Calculations on Ti3GeC2 in P63/mmc with r2SCAN+rVV10 yield a mean atomic volume of 12 Å^3/atom.

Calculations on foordite SnNb2O6 with vdW-DF-cx yield a formation energy per atom of -2.5 eV atom⁻¹.

Experimentally, InSb (F-43m) has a highest zone-centre phonon of 179.5 cm⁻¹ (300 K, THz-TDS and far-FTIR reflectivity). Calculations on zinc-blende InSb in F-43m with MS2 (remark: without LO-TO splitting) yield a maximum zone-center phonon frequency (no LO-TO splitting) of 172 cm⁻¹.

Experiment gives CsInTe2 (I4/mcm) a band gap of 2.16 eV. Calculations on CsInTe2 in C2/c (on the r2SCAN+rVV10 structure) with HISS yield a computed E_g of 2.6 eV.

With QSGW, we obtain for calomel (HgCl) (lattice parameters and atomic positions from r2SCAN+rVV10) a computed smallest valence-to-conduction band separation at the same k-point of 5.02 eV.

With LDA, we obtain for Ag6Mo10O33 in P-1, #2 (remark: it relaxed far from the starting structure) a lattice parameter a of 7.434 angstrom, a cell parameter along the b axis of 8.338 angstrom, a lattice parameter c of 11.223 angstrom, a unit cell angle ∠(b, c) of 74.73 °, a beta of 75.37 ° and a γ of 72.58 °.

Measurements on OsSe2 (Pa-3) find a formation enthalpy of -120.1 kJ/mol (cubic, 298 K). With optB88-vdW, we obtain for OsSe2 in Pa-3, #205 a formation energy per atom of -0.2 eV atom⁻¹.

Experiment gives TaV2 (Fd-3m) a volume of 15.29 Å³/atom (diffraction). Calculations on C15 Laves phase TaV2 with r2SCAN0 yield a mean atomic volume of 15 Å^3/atom.

In the lab, Na3AlF6 (P21/c) shows a formation enthalpy of -3312.1 kJ/mol, or -3.4328 eV/atom (monoclinic, 298 K). With vdW-DF-cx, we obtain for cryolite (Na3AlF6) a formation energy per atom of -3.2 eV atom⁻¹.

Experimentally, Cu3CdTi4O12 (Im-3) has a volume of 10.09 Å³/atom (diffraction). Calculations on Cu3CdTi4O12 in Im-3, #204 with BLYP yield a mean atomic volume of 11 Å^3/atom.

As measured, TiNiSb (F-43m) has a = 5.878 Å (diffraction). Calculations on half-Heusler TiNiSb with B3LYP yield a lattice parameter a of 6.018 angstrom.

With HSE06, we obtain for LiCa3OsO6 in R-3c, #167 (remark: in its own antiferromagnetic order) a total magnetic moment per atom of 0.0 μB per atom.

Calculations on Heusler Ni2VSn in Fm-3m, #225 with r2SCANh yield a μ_spin(V) of 1.90 Bohr magnetons.

With LAK, we obtain for ZrIrSn in P-62c, #190 a formation energy per atom of -0.8 eV atom⁻¹.

Experimentally, Ba2TiO4 (P21/c) has a formation enthalpy of -2243 kJ/mol, or -3.321 eV per atom. With PET-OMATPES (a learned potential that was trained on r2SCAN), at its own relaxed structure and not DFT's, we obtain for monoclinic Ba2TiO4 a formation energy per atom of -3.3 eV atom⁻¹.

As measured, BaTe (Fm-3m) has a = 7.004 Å (cubic, 298 K). With r2SCAN, we obtain for B1 BaTe a lattice parameter a of 7.082 angstrom.

As measured, Sr2CuO2Cl2 (I4/mmm) has a volume of 17.63 Å³/atom (diffraction). Calculations on Sr2CuO2Cl2 in I4/mmm, #139 with revPBE+D3 yield a mean atomic volume of 17 Å^3/atom.

Experimentally, NaCl (Fm-3m) has a = 5.628 Å (fcc). With HSE06, we obtain for B1 NaCl a lattice parameter a of 5.654 angstrom.

When NaBr (Fm-3m) is measured, the band gap is 7.1 eV. With rVV10, we obtain for NaCl-type NaBr a computed smallest valence-to-conduction band separation at the same k-point of 3.86 eV.

With r2SCAN0, we obtain for pyrite FeS2 in Pa-3, #205 (r2SCAN-optimized structure) a computed smallest valence-to-conduction band separation at the same k-point of 3.26 eV.

In the lab, MgBr2 (P-3m1) shows a = 3.81, c = 6.26 Å (CdI2 type). With r2SCAN+rVV10, we obtain for MgBr2 in P-3m1, #164 a lattice parameter a of 3.828 angstrom and a lattice parameter c of 6.262 angstrom.

Experimentally, Li(H2SeO3)(HSeO3) (Pc) has an optical gap of 4.9 eV (single crystal, 293 K, optical absorption edge). Calculations on Li(H2SeO3)(HSeO3) in Pc, #7 (r2SCAN-optimized structure) with evGW0 yield a computed smallest valence-to-conduction band separation at the same k-point of 7.68 eV.

When NbSbO4 (Pna21) is measured, a = 5.557, b = 4.932, c = 11.795 Å (diffraction, on the paper's own axes). With LDA, we obtain for NbSbO4 in Pna2_1, #33 a lattice parameter a of 5.480 angstrom, a cell parameter along the b axis of 4.863 angstrom and a lattice parameter c of 11.691 angstrom.

Measurements on PbS (Fm-3m) find a formation enthalpy of -100 kJ/mol (298 K). Calculations on galena (PbS) in Fm-3m with LDA yield a formation energy per atom of -0.6 eV atom⁻¹.